Computed values

crystal	symmetry	system	method	remark	result	measured
half-Heusler NiMnSb	F-43m	at 20 GPa	SevenNet-0 (machine-learned potential)	-	volume 14.7 Å³/atom	NiMnSb (F-43m) at ambient pressure: volume = 17.29 Å³/atom (diffraction)
hexagonal Ta2NbN3	P-6m2	-	GGA-PBE	doubtful: it includes the strain energy of another functional's geometry	configurational energy (P63/mmc ordering taken as zero) 2.265 meV/atom	-
2H-WSe2	P63/mmc	-	LDA	-	electron effective mass 0.53 m_0	-
tetragonal La6CdInC2	P4/mmm	+1.6% equibiaxial strain in (110)	MACE-MPA-0 (machine-learned potential)	-	volume 28.3 Å³/atom	-
monoclinic Y2HfSiO7	Cm	-	GGA-PBE	doubtful	hole effective mass mh* harmonically averaged over directions 1.753 m_0	-
MoReS4	-	2D form, in-plane εxx = εyy = +0.8%	r²SCAN	-	WF 4.63 eV	-
tetragonal SnPb3	P-4m2	-	GGA-PBE	doubtful	mean Fermi velocity ⟨vF⟩ 5.990 10⁵ m/s	-
Zr4HfCN4	R3m	-	GGA-PBEsol	-	mass per unit volume 8.520 g/cc; nearest-neighbor distance averaged over all atoms 2.266 Å; lattice parameter along the a axis 3.232 Å; unit-cell edge length c 39.51 Å; mean bond length between the Zr site and its 6 nearest neighbours 2.296 Å	-